Q: What does PBEsol give for B2 lanthanum monophosphide?
A: The electronic density of states near the Fermi level (within about 0.2 eV) is 0.455 states/eV per atom.

Task: estimate the N12 result for scandium zirconium phosphide (ScZrP2) in R-3m.
Answer: electronic density of states near the Fermi level (within about 0.2 eV) 0.365 states/eV per atom and mean Fermi velocity ⟨vF⟩ 6.430 10⁵ m/s

Task: estimate the PBEsol result for niobium titanium nitride (Nb2TiN3) in Immm ((100) plane strained biaxially by -3%).
Answer: electronic density of states near the Fermi level (within about 0.2 eV) 0.439 states/eV per atom, strain energy Es 36.53 meV atom⁻¹ and average in-plane normal stress (+ tensile, − compressive) -19.75 GPa

Q: What does r2SCAN+SOC give for the Rh-Ni compound Rh3Ni in R-3m?
A: The electronic density of states near the Fermi level (within about 0.2 eV) is 1.289 states/eV per atom, the maximum atom-resolved spin moment is 0.788 μB and the maximum absolute m_orb over all atomic sites is 0.067 μB.

Task: estimate the PBEsol+SOC result for Ni5CuAl4 in P4/mmm (remark: doubtful).
Answer: electronic density of states near the Fermi level (within about 0.2 eV) 0.487 states/eV per atom

Q: What does PBEsol give for the Nb-Mo-Cu-Al compound NbMoCu3Al3 in Pmm2 (uniaxial strain ε = -1.2% along [001])?
A: The electronic density of states near the Fermi level (within about 0.2 eV) is 0.567 states/eV per atom.

Q: What does HSE03 give for vanadium ruthenium iridium silicide (VRuIrSi3) in Pmm2?
A: The electronic density of states near the Fermi level (within about 0.2 eV) is 0.499 states/eV per atom.

Q: What does vdW-DF-cx give for α-Fe2O3 in R-3c (at 10 GPa) (remark: doubtful: the result may owe much to the strain of another method's geometry)?
A: The electronic density of states near the Fermi level (within about 0.2 eV) is 0.809 states/eV per atom, the spin polarization near EF is -99.66 % and the maximum atom-resolved spin moment is 0.944 μB.
As measured, Fe2O3 (α, R-3c) at ambient pressure has an ordered moment of 4.9 μB (for Fe, 4.2 K).

Task: estimate the rev-vdW-DF2 result for titanium tantalum tin sulfide (TiTaSnS6) in Cm.
Answer: electronic density of states near the Fermi level (within about 0.2 eV) 0.283 states/eV per atom

Task: estimate the LDA result for Rb2InAuH6 in I4/mmm.
Answer: electronic density of states near the Fermi level (within about 0.2 eV) 0.140 states/eV per atom

Q: What does BEEF-vdW give for GePb5C2 in Pm (remark: doubtful: the k-mesh, or the interpolation on it, may be too coarse)?
A: The electronic density of states near the Fermi level (within about 0.2 eV) is 0.406 states/eV per atom.

Task: estimate the PBEsol result for the Ta-Co-Ru compound TaCoRu in P63/mmc.
Answer: electronic density of states near the Fermi level (within about 0.2 eV) 0.666 states/eV per atom, shear modulus (VRH average) 113.1 GPa, VRH Young's modulus 299.4 GPa, ν (Hill average) 0.324, vL (polycrystal) 5.558 km s⁻¹ and polycrystalline transverse sound velocity 2.838 km s⁻¹

Task: estimate the BEEF-vdW result for the Ru-Pt compound RuPt3 in P4/nmm.
Answer: electronic density of states near the Fermi level (within about 0.2 eV) 1.391 states/eV per atom

Task: estimate the HSE06 result for the Sr-Ir-Ni compound SrIrNi in Imma (uniaxial strain ε = -1.6% along [100]).
Answer: electronic density of states near the Fermi level (within about 0.2 eV) 0.440 states/eV per atom, strain energy Es 2.397 meV atom⁻¹ and uniaxial stress σ (positive in tension) -2.672 GPa

Q: What does rMS-RPBEl give for AgNiS2 in P63/mmc (+2.25% biaxial strain in the (0001) plane)?
A: The electronic density of states near the Fermi level (within about 0.2 eV) is 0.708 states/eV per atom, the strain energy Es is 6.401 meV atom⁻¹ and the average in-plane normal stress (+ tensile, − compressive) is 2.704 GPa.

Q: What does LDA give for the Ir-Ag-Cu compound Ir4AgCu in Amm2 (uniaxial strain ε = +2.4% along [010])?
A: The electronic density of states near the Fermi level (within about 0.2 eV) is 1.305 states/eV per atom.

Q: What does SCAN+rVV10 give for uranium palladium arsenide (UPdAs2) in P4/nmm?
A: The electronic density of states near the Fermi level (within about 0.2 eV) is 1.763 states/eV per atom, the spin polarization near EF is 88.80 % and the maximum atom-resolved spin moment is 1.709 μB.
Experiment gives it an ordered moment of 1.69 μB (for U, 8.7 K, neutron diffraction).

Task: estimate the r²SCAN result for VFe2Ni3 in P4/mmm (+1.6% biaxial strain in the (001) plane).
Answer: electronic density of states near the Fermi level (within about 0.2 eV) 0.677 states/eV per atom, spin polarization near EF -23.90 % and maximum atom-resolved spin moment 2.874 μB

Q: What does r²SCAN give for CoCuBi3 in P63mc?
A: The electronic density of states near the Fermi level (within about 0.2 eV) is 0.737 states/eV per atom.

Task: estimate the LDA result for PbSiSb2 in P3m1.
Answer: electronic density of states near the Fermi level (within about 0.2 eV) 0.274 states/eV per atom and mean Fermi velocity ⟨vF⟩ 6.955 10⁵ m/s

Task: estimate the LDA result for copper tin antimonide (CuSnSb2) in I-42d ((001) plane strained biaxially by +1.5%).
Answer: electronic density of states near the Fermi level (within about 0.2 eV) 0.510 states/eV per atom

Task: estimate the r²SCAN result for LaRu2GeSi in I4mm (+1.5% biaxial strain in the (001) plane).
Answer: electronic density of states near the Fermi level (within about 0.2 eV) 0.413 states/eV per atom, strain energy Es 7.375 meV atom⁻¹ and average in-plane normal stress (+ tensile, − compressive) 4.315 GPa

Task: estimate the HSE06 result for the Pd-Al compound Pd3Al in Cmmm.
Answer: electronic density of states near the Fermi level (within about 0.2 eV) 0.302 states/eV per atom

Task: estimate the rev-vdW-DF2 result for HfTiS2Se2 in P-3m1 ((0001) plane strained biaxially by +1%, remaining dimensions unchanged).
Answer: electronic density of states near the Fermi level (within about 0.2 eV) 0.272 states/eV per atom, strain energy Es 1.537 meV atom⁻¹ and average in-plane normal stress (+ tensile, − compressive) 1.361 GPa

Q: What does r²SCAN give for a free-standing 2D crystal of tungsten molybdenum rhenium sulfide (WMo2ReS8) (uniaxial Δa/a0 = -2%, with a the shortest lattice vector)?
A: The electronic density of states near the Fermi level (within about 0.2 eV) is 0.423 states/eV per atom, the strain energy Es is 4.111 meV atom⁻¹ and the uniaxial membrane stress (negative in compression) is -1.869 N/m.

Q: What does HSE12s give for the Sc-Cu-Hg compound Sc3Cu2Hg in P4/mmm?
A: The electronic density of states near the Fermi level (within about 0.2 eV) is 0.491 states/eV per atom.

Q: What does r²SCAN give for AgCu2SbTe4 in I-42m?
A: The electronic density of states near the Fermi level (within about 0.2 eV) is 0.167 states/eV per atom, the shear modulus (VRH average) is 18.03 GPa, the VRH Young's modulus is 48.26 GPa, the elastic constant C11 is 64.45 GPa, the elastic constant C12 is 42.91 GPa and the elastic constant C13 is 41.89 GPa.

Task: estimate the vdW-DF3-opt1 result for SnGeS3 in P-31m.
Answer: electronic density of states near the Fermi level (within about 0.2 eV) 0.464 states/eV per atom

Task: estimate the MS-B86bl result for the Cu-Ni compound Cu3Ni in P4/mmm.
Answer: electronic density of states near the Fermi level (within about 0.2 eV) 0.543 states/eV per atom and mean Fermi velocity ⟨vF⟩ 5.157 10⁵ m/s

Task: estimate the PBEsol result for ordered TiIn0.8Ga0.2 in P4/mmm.
Answer: electronic density of states near the Fermi level (within about 0.2 eV) 0.826 states/eV per atom

Task: estimate the r²SCAN result for FePSe in Immm.
Answer: electronic density of states near the Fermi level (within about 0.2 eV) 0.592 states/eV per atom, spin polarization near EF -11.15 % and maximum atom-resolved spin moment 1.959 μB

Q: What does r²SCAN give for Sc2CuAl3 in P3m1 (on the lattice of Sc2CuGa3)?
A: The electronic density of states near the Fermi level (within about 0.2 eV) is 0.361 states/eV per atom, the shear modulus (VRH average) is 68.98 GPa, the VRH Young's modulus is 169.0 GPa, the elastic constant C11 is 216.2 GPa, the elastic constant C12 is 86.58 GPa and the elastic constant C13 is 60.46 GPa.